compound  space group  method  V/N [Å^3/atom]  measured
cubic NaBiInF₆  F4̄3m  DFT (r2SCAN)  19.9  -
BaPbTi2O6  I4mm  DFT (r2SCAN)  13.0  -
orthorhombic Ta₉Ir₈AuGa₂Ge₇  Imm2  DFT (r2SCAN)  18.0  -
tetragonal Li₄CuAlSi₂  P4̄m2  DFT (r2SCAN)  13.3  -
monoclinic Na₂AuP  C2/c  hybrid DFT (HSE06)  24.0  -
orthorhombic KCuThS₃  Cmcm  r²SCAN+rVV10  24.4  -
Pb2Cu2Sn2Se3S2  C2/m  DFT (r2SCAN)  24.9  -
kappa-aluminum(III) oxide  -  DFT (r2SCAN)  9.0  volume = 9.03 Å³/atom (diffraction)
orthorhombic Fe₅NiB₂  Amm2  DFT (r2SCAN)  9.9  -
orthorhombic CsMgAlP₂  Cccm  hybrid DFT (HSE06)  26.4  -
trigonal CaY₂Se₃  P3̄m1  DFT (r2SCAN)  24.6  -
cubic Ba₂SnSbO₆  Fm3̄m  DFT (r2SCAN)  14.7  -
rhombohedral strontium zinc oxysulfide  R3m  rev-vdW-DF2  19.5  -
orthorhombic arsenious sulfide  Pmn2₁  r²SCAN+rVV10  26.3  As2S3 (P21/c): volume = 23.38 Å³/atom (diffraction)
Pt2Au4Ga  P4/mmm  DFT (r2SCAN)  16.4  -
Na2TiSe3  C2/m  r²SCAN+rVV10  22.0  -
orthorhombic TaPtAl  Cmcm  hybrid DFT (HSE06)  15.5  -
cubic CdPt₃O₄  Pm3̄n  DFT (r2SCAN)  12.2  -
triclinic Cr₂Ti₃GeO₁₁  P1̄  r²SCAN+U  10.1  -
Mg6PN3  Ia-3  DFT (r2SCAN)  14.4  -
monoclinic InAlTe₃  Cc  r²SCANh  34.7  -
rhombohedral Cr₂SnO₄  R3̄m  r²SCAN+U  15.0  -
monoclinic Al₂Si₂O₇  C2/c  hybrid DFT (HSE06)  10.6  -
Ta2O3F3  Pmna  DFT (r2SCAN)  15.5  -
rhombohedral KTe₂O₆  R3̄m  DFT (r2SCAN)  15.3  KTe2O6 (C2/m): volume = 14.34 Å³/atom (diffraction)
tetragonal Cu₂InBS₄  I4̄  hybrid DFT (HSE06)  17.7  -
tetragonal Tl₅Fe₈Te₁₀  I4/m  DFT (r2SCAN)  27.8  -
hexagonal Hf₂TiInB₄  P6̄m2  DFT-PBEsol  12.1  -
tetragonal Lu₃As₂Se  I4/mmm  r²SCAN+rVV10  22.3  -
hexagonal WMoS₄  P6̄m2  r²SCAN+rVV10  18.3  -
monoclinic Ga₃BN₂  P2₁/c  hybrid DFT (HSE06)  15.2  -
hexagonal TlAu₃Ga₂O₆  P6₃/mcm  DFT (r2SCAN)  13.3  -